First-principles data

Within DFT-r2SCAN, ferroelectric LiTaO3 in R3c (-1.5% uniaxial strain along [11-20]) is found to have a harmonic mean of the directional hole effective masses of 1.867 m_e, an energy difference ΔE with respect to the unstrained lattice of 1.575 meV per atom and a uniaxial stress σ (positive in tension) of -3.196 GPa.
La2RuScO6 in I4/m was studied in DFT-PBE, where its magnetic moment equals 0.10 μ_B/atom.
TlInS2-III was studied in SevenNet-0 (machine-learned potential), where its formation energy from the elements equals -0.54 eV/atom.
CoCuGe2 in Pmn21 (-0.5% biaxial strain in the (100) plane) was studied in SevenNet-0 (machine-learned potential), where its energy difference ΔE with respect to the unstrained lattice equals 0.109 meV per atom and its mean in-plane stress (negative in compression) equals -0.244 GPa.
Within DFT-r2SCAN, vacancy-ordered double perovskite Cs2TeCl6 in Fm-3m (+2% biaxial strain in the (001) plane, other dimensions held) is found to have a total (electronic + ionic) dielectric constant of 7.1.
Within DFT-PBEsol, Ta6NbC7 in Immm (-0.5% biaxial strain in the (001) plane) is found to have a D(E) averaged from about 0.4 eV below to about 0.4 eV above EF of 0.315 states/eV per atom, an energy difference ΔE with respect to the unstrained lattice of 1.262 meV per atom and a mean in-plane stress (negative in compression) of -3.643 GPa.
Nd2Fe2Pb in P4/mbm was studied in DFT-PBE, where its volume equals 23.2 A^3/atom.
Al5NP2As2 in R3m was studied in DFT-PBE, where its volume equals 19.7 A^3/atom.
Within HSE06@PBE, BaSrLaRuO6 in R3 (-4.5% biaxial strain in the (0001) plane, other dimensions held) is found to have a magnetic moment of 0.30 μ_B/atom.
Within LAK, alpha-SnO in P4/nmm (-1.2% biaxial strain in the (001) plane) is found to have a D(E) averaged from about 0.2 eV below to about 0.2 eV above EF of 0.032 states/eV per atom.
Within PET-OMat-S (machine-learned potential), hexagonal close-packed Re (+1.6% uniaxial strain along [1-100]) is found to have an energy difference ΔE with respect to the unstrained lattice of 4.417 meV per atom and a uniaxial stress σ (positive in tension) of 6.093 GPa.
Zn4ZrSb2As2 in P4/mmm was studied in DFT-PBEsol, where its elastic stiffness c33 equals 155.8 GPa and its elastic stiffness c44 equals 21.46 GPa.
Within HSE06@PBE, a two-dimensional structure of Sb2S3 (+2.4% uniaxial strain along a shortest lattice vector) is found to have a calculated VBM–CBM gap of 1.09 eV.
Within DFT (LDA), HfZrSnS6 in P3m1 (-1% biaxial strain in the (0001) plane) is found to have a harmonic mean of the directional hole effective masses of 0.656 m_e.
ordered Zr0.5Ti0.5N in R-3m (-3.6% biaxial strain in the (0001) plane) was studied in SevenNet-0 (machine-learned potential), where its volume equals 10.6 A^3/atom.
In the lab, GaP (wurtzite, P63mc) shows a band gap of 2.13 eV (nanostructure, 4 K). Within GW (G₀W₀@PBE), wurtzite GaP is found to have a calculated Eg^dir of 2.047 eV.
H2PbNi2As2O10 in C2/m was studied in DFT-r2SCAN (remark: not the ground state), where its maximum local spin moment equals 0.948 μ_B.
Within CHGNet 0.3.0 (machine-learned potential), GaAl2N3 in Cm is found to have a volume of 11.0 A^3/atom.
Within HSEsol, Pb2TiSnO6 in P4/mmm (at 9 GPa) is found to have a calculated VBM–CBM gap of 2.99 eV.
Within PBEsol+U, PbCrO3 in Pm-3m (remark: not the ground state) is found to have a volume of 11.4 A^3/atom.
ScGaAl2N4 in P4mm (-3% uniaxial strain along [100]) was studied in DFT-PBE (remark: doubtful), where its total (electronic + ionic) dielectric constant equals 43.5.
Within DFT-PBEsol, MnFeTi4O8 in F-43m is found to have a cell length a of 8.425 Å, a calculated density of 4.778 g/cm³ and an average nearest-neighbor distance ⟨dNN⟩ of 1.977 Å.
Within rev-vdW-DF2, ordered GeS0.25Te0.75 in Pm (+1% uniaxial strain along [001]) is found to have a cell length a of 4.308 Å, a length of lattice vector b of 4.117 Å, a cell parameter along the c axis of 12.03 Å, a calculated density of 5.506 g/cm³, an average nearest-neighbor distance ⟨dNN⟩ of 2.714 Å and a smallest first-neighbour distance of sulfur of 2.489 Å.
β-Si3N4 in P63/m (+1.5% biaxial strain in the (0001) plane) was studied in GFN1-xTB (tight binding), where its harmonic mean of the directional hole effective masses equals 1.793 m_e, its energy difference ΔE with respect to the unstrained lattice equals 6.454 meV per atom and its mean in-plane stress (negative in compression) equals 5.979 GPa.